With PBEsol, we obtain for the (0001) facet of ZnCuAs in P-3m1 (21.6-Å-thick slab) a calculated E_gap of 0.00 eV.

Calculations on GeSe in C2/m with r²SCAN+rVV10 (remark: doubtful: the gap is so narrow that the bands may be crossed or inverted) yield a calculated E_gap of 0.10 eV. Experimentally, GeSe (Pnma) has a band gap of 1.08 eV (powder, optical reflectance).

Calculations on GaCu2Ca2 in C2/c with vdW-DF2 yield a calculated E_gap of 0.00 eV.

With HISS, we obtain for a nanosheet of TeSe2 in R-3m (layer count 3) a calculated E_gap of 0.79 eV.